According to HSE06, KMgP in P6_3/mmc has a calculated lowest direct bandgap of 1.79 eV.

At the HSE06 level, Al3BC in P6_3/mmc shows a calculated lowest direct bandgap of 2.34 eV.

Measurements on TlBiS2 (R-3m) find a band gap of 0.4 eV. According to HSE06, TlBiS2 in R-3m has a calculated lowest direct bandgap of 0.93 eV and a calculated Eg^SOC of 0.37 eV.

At the HSE06 level, LiGaSnSe4 in I-4 shows a calculated lowest direct bandgap of 2.30 eV.

At the HSE06 level, CuMg2GaS4 in I-42m shows a calculated lowest direct bandgap of 2.96 eV.

At the HSE06 level, ordered Cs0.5Li0.5Cl in C2/c shows a calculated lowest direct bandgap of 6.53 eV and a calculated Eg^SOC of 6.51 eV.

According to HSE06, Ag2ZrTeO6 in R-3 has a calculated lowest direct bandgap of 3.65 eV, a D_calc of 7.18 g/cm³ and a formation energy ΔEcp relative to the most competing phases of 10 meV/atom.

At the HSE06 level, RaBa3N2F2 in Cm shows a calculated lowest direct bandgap of 1.89 eV.

In the lab, ZnS (F-43m) shows a band gap of 3.8 eV (cubic, single crystal) and a density of 4.08 g/cm³ (cubic). According to r2SCANh, sphalerite (ZnS) has a calculated lowest direct bandgap of 3.37 eV, a D_calc of 4.13 g/cm³ and a formation energy ΔEcp relative to the most competing phases of -620 meV/atom.

According to r2SCAN+rVV10, Bi2OSe2 in P4/nmm has a calculated lowest direct bandgap of 0.96 eV.

According to HSE06, Cu2ZnSiSe3S in Cm has a calculated lowest direct bandgap of 1.78 eV.

Experimentally, RuP2 (Pnnm) has a density of 6.261 g/cm³ (x-ray). According to HSE06, marcasite-type RuP2 has a calculated lowest direct bandgap of 1.80 eV, a D_calc of 6.32 g/cm³ and a formation energy ΔEcp relative to the most competing phases of -86 meV/atom.

According to HSE06, K2NHS2O6 in C2/c has a calculated lowest direct bandgap of 7.26 eV.

At the HSE06 level, InAlO3 in R3c shows a calculated lowest direct bandgap of 4.12 eV.

At the HSE06 level, GaGeAs in Imm2 shows a calculated lowest direct bandgap of 1.12 eV.

According to HSE06, InV2O6 in C2/m has a calculated lowest direct bandgap of 2.51 eV, a D_calc of 5.02 g/cm³ and a formation energy ΔEcp relative to the most competing phases of 53 meV/atom.

According to HSE06, MgCdZn2Te4 in I-4 has a calculated lowest direct bandgap of 2.25 eV.

According to HSE06, MgIn2GeN4 in I-42m has a calculated lowest direct bandgap of 1.95 eV.

According to HSE06, cubic elpasolite Cs2NaYF6 has a calculated lowest direct bandgap of 9.45 eV.

At the HSE06 level, Ag2CdSiTeS3 in Cm shows a calculated lowest direct bandgap of 1.71 eV.

Experimentally, MgGeO3 (Pbca) has an optical gap of 5.68 eV (polycrystal, 295 K, diffuse reflectance). At the r2SCAN level, clinoenstatite-type MgGeO3 shows a calculated lowest direct bandgap of 3.59 eV.

According to HSE06, Ba4Fe4O11 in P1 has a calculated lowest direct bandgap of 1.89 eV.

Experimentally, Pb0.5Sr0.5TiO3 (alloy) has an optical gap of 3.55 eV (film). According to HSE06, SrPbTi2O6 in Amm2 has a calculated lowest direct bandgap of 3.00 eV and a calculated Eg^SOC of 2.99 eV.

At the HSE06 level, Ba6ZrS8 in Fm-3m shows a calculated lowest direct bandgap of 3.16 eV.

According to HSE06+D3, AgBSe2 in I-42d has a calculated lowest direct bandgap of 2.46 eV, a D_calc of 6.29 g/cm³ and a formation energy ΔEcp relative to the most competing phases of 30 meV/atom.

According to HSE06, chalcopyrite BeGeAs2 has a calculated lowest direct bandgap of 1.69 eV.

According to HSE06, Al2SbAs in I-42d has a calculated lowest direct bandgap of 1.83 eV and a calculated Eg^SOC of 1.68 eV.

According to HSE06, kotoite-type Mg3(BO3)2 has a calculated lowest direct bandgap of 7.62 eV.

At the HSE06 level, AcTaO4 in Cmc2_1 shows a calculated lowest direct bandgap of 4.84 eV.

At the r2SCAN level, stannite-type Cu2MnGeTe4 shows a calculated lowest direct bandgap of 0.28 eV and a calculated Eg^SOC of 0.15 eV.

At the HSE06 level, Li2ZnSiTe4 in I-42m shows a calculated lowest direct bandgap of 1.82 eV.

At the HSE06 level, MgInGaO4 in Imma shows a calculated lowest direct bandgap of 3.56 eV.